Simulation summary

DFT-PBEsol gives MnFe2ZnN (P4/mmm) (+2% biaxial strain in the (110) plane, other dimensions held) a DOS near EF (about ±0.2 eV) of 0.852 states/eV per atom, a spin polarization P close to the Fermi level of -21.04 %, a largest local spin magnetic moment μ_spin of 1.462 μB, a strain energy per atom of 12.97 meV per atom and an average in-plane normal stress (+ tensile, − compressive) of 9.887 GPa. DFT-r2SCAN gives Sc3CoNi2 intermetallic (P4/mmm) a DOS near EF (about ±0.2 eV) of 0.484 states/eV per atom, a spin polarization P close to the Fermi level of 15.69 % and a largest local spin magnetic moment μ_spin of 1.298 μB. r2SCAN-L predicts that Ta2CrIr intermetallic (P4/mmm) (biaxial ε∥ = -3.6%, (001) plane) has a DOS near EF (about ±0.2 eV) of 0.628 states/eV per atom, an average vF of 3.404 10⁵ m/s, a strain energy per atom of 28.93 meV per atom and an average in-plane normal stress (+ tensile, − compressive) of -9.127 GPa. DFT-PBEsol gives BaPt2Zn2 (I4/mmm) a DOS near EF (about ±0.2 eV) of 0.378 states/eV per atom. vdW-DF-C09 predicts that Mo3Rh2Pt intermetallic (P3m1) has a DOS near EF (about ±0.2 eV) of 1.058 states/eV per atom. DFT-HSE06 predicts that Ni2Co3Pd intermetallic (P-6m2) ((11-20) biaxial strain, ε∥ = -1.5%, ε⊥ = 0) (remark: doubtful: the run may have ended in a false, metastable or unconverged electronic or spin state) has a DOS near EF (about ±0.2 eV) of 0.340 states/eV per atom, a spin polarization P close to the Fermi level of -34.49 %, a largest local spin magnetic moment μ_spin of 2.222 μB, a strain energy per atom of -102.1 meV per atom and an average in-plane normal stress (+ tensile, − compressive) of -6.425 GPa. v2-sregTM gives fcc Ag (-0.8% [111] uniaxial strain) a DOS near EF (about ±0.2 eV) of 0.269 states/eV per atom, an average vF of 14.03 10⁵ m/s, a direction-averaged Drude plasma frequency of 9.068 eV, an intraband plasma frequency ωp (E ∥ ab) of 9.051 eV, a Drude plasma energy ħω_p along the c axis of 9.101 eV and an orientation-averaged ρλ product of 8.565 10⁻¹⁶ Ω m². In experiments on unstrained Ag (Fm-3m), the plasma energy is 9.2 eV (Drude plasma energy), the plasma energy is 9.01 eV (from infrared optical properties) and the plasma energy is 9 eV. DFT (LDA) predicts that Fe2CuAl3 intermetallic (P4/mmm) has a DOS near EF (about ±0.2 eV) of 0.835 states/eV per atom, a spin polarization P close to the Fermi level of -14.47 % and a largest local spin magnetic moment μ_spin of 0.116 μB. revTPSS gives ZrWGe (zirconium tungsten germanide) (P-62m) (in the unit cell of TiWGe) a DOS near EF (about ±0.2 eV) of 0.855 states/eV per atom. DFT-r2SCAN predicts that Nb2Zr2CB3 (Cmmm) has a DOS near EF (about ±0.2 eV) of 0.239 states/eV per atom. DFT-PBEsol predicts that La2NiCu (Amm2) (on the lattice of La2PdCu) has a DOS near EF (about ±0.2 eV) of 1.026 states/eV per atom and an average vF of 3.027 10⁵ m/s. r2SCAN+SOC predicts that HfNiP (hafnium nickel phosphide) (P-6m2) (biaxial ε∥ = -2.4%, (0001) plane) has a DOS near EF (about ±0.2 eV) of 0.482 states/eV per atom, an average vF of 4.737 10⁵ m/s, a strain energy per atom of 23.34 meV per atom and an average in-plane normal stress (+ tensile, − compressive) of -11.51 GPa. HISS gives W5Ag (Cmmm) (+2% biaxial strain in the (001) plane) a DOS near EF (about ±0.2 eV) of 0.563 states/eV per atom, a strain energy per atom of 19.99 meV per atom and an average in-plane normal stress (+ tensile, − compressive) of 9.343 GPa. DFT-r2SCAN gives Cr2Ni intermetallic (Fmmm) a DOS near EF (about ±0.2 eV) of 0.800 states/eV per atom and an average vF of 3.487 10⁵ m/s. AM05 gives LaNi2As2 (P-3m1) (on the lattice of SrNi2As2) a DOS near EF (about ±0.2 eV) of 0.675 states/eV per atom. DFT (LDA) predicts that PdRhIn2 intermetallic (P4/mmm) has a DOS near EF (about ±0.2 eV) of 0.458 states/eV per atom and an average vF of 5.638 10⁵ m/s. DFT-PBEsol gives MgScNi (I4mm) a DOS near EF (about ±0.2 eV) of 0.594 states/eV per atom, an average vF of 4.416 10⁵ m/s, a VRH shear modulus G of 35.80 GPa, a Hill-averaged Young's modulus of 91.06 GPa, a single-crystal elastic constant C11 of 120.8 GPa and a single-crystal elastic constant C12 of 42.39 GPa. DFT-PBEsol gives TaRhCu4 intermetallic (F-43m) a DOS near EF (about ±0.2 eV) of 0.337 states/eV per atom, a VRH shear modulus G of 92.14 GPa, a Hill-averaged Young's modulus of 242.6 GPa, a single-crystal elastic constant C11 of 360.4 GPa, a single-crystal elastic constant C12 of 150.5 GPa and a single-crystal elastic constant C44 of 84.47 GPa. mBEEF gives Pd2InAl intermetallic (P4/mmm) a DOS near EF (about ±0.2 eV) of 0.310 states/eV per atom. WC gives LaYGa2In2 intermetallic (P-3m1) a DOS near EF (about ±0.2 eV) of 0.501 states/eV per atom. vdW-DF3-opt1 predicts that NiAgSn (I4/mmm) has a DOS near EF (about ±0.2 eV) of 0.642 states/eV per atom. LDA (VWN) predicts that LaNiGa3 (I4mm) has a DOS near EF (about ±0.2 eV) of 0.502 states/eV per atom. DFT-r2SCAN gives Zr3Hf2AlC2 (P3m1) (on the lattice of Zr3Ta2AlC2) a DOS near EF (about ±0.2 eV) of 0.369 states/eV per atom. DFT-r2SCAN predicts that Al2In2N3Sb (Cm) has a DOS near EF (about ±0.2 eV) of 0.180 states/eV per atom. r2SCAN+rVV10 predicts that Ba2Cu3P (Pmm2) (on the lattice of Ba2Pd3P) has a DOS near EF (about ±0.2 eV) of 0.421 states/eV per atom. DFT-PBEsol gives Ga3PSb2 (P3m1) (at a pressure of 0.5 GPa) a DOS near EF (about ±0.2 eV) of 0.048 states/eV per atom. HISS predicts that BaCa3Zn2 (P4mm) (remark: doubtful) has a DOS near EF (about ±0.2 eV) of 0.833 states/eV per atom. DFT-HSE06 predicts that Mg2PtCu intermetallic (P4/mmm) (remark: doubtful) has a DOS near EF (about ±0.2 eV) of 0.256 states/eV per atom and an average vF of 10.66 10⁵ m/s. DFT-r2SCAN gives rock-salt HfN (Fm-3m) (-1% biaxial strain in the (111) plane) a DOS near EF (about ±0.2 eV) of 0.292 states/eV per atom, an average vF of 11.16 10⁵ m/s, a direction-averaged Drude plasma frequency of 9.318 eV, an intraband plasma frequency ωp (E ∥ ab) of 9.301 eV, a Drude plasma energy ħω_p along the c axis of 9.352 eV and an orientation-averaged ρλ product of 6.668 10⁻¹⁶ Ω m². In the lab, HfN (Fm-3m) shows a plasma energy of 7.3 eV (film, 295 K, Drude-Lorentz fit to published optical spectra) and a plasma energy of 8.09 eV (film, 295 K, Drude-Lorentz fit to published optical spectra). DFT (LDA) gives TiMo2 intermetallic (Cmmm) a DOS near EF (about ±0.2 eV) of 1.099 states/eV per atom. DFT-HSE06 gives Lu2CuAu (Fm-3m) (on the lattice of Y2CuAu) a DOS near EF (about ±0.2 eV) of 0.466 states/eV per atom and an average vF of 6.283 10⁵ m/s. DFT-PBEsol gives Ti6PdPt intermetallic (Pm-3) a DOS near EF (about ±0.2 eV) of 1.271 states/eV per atom.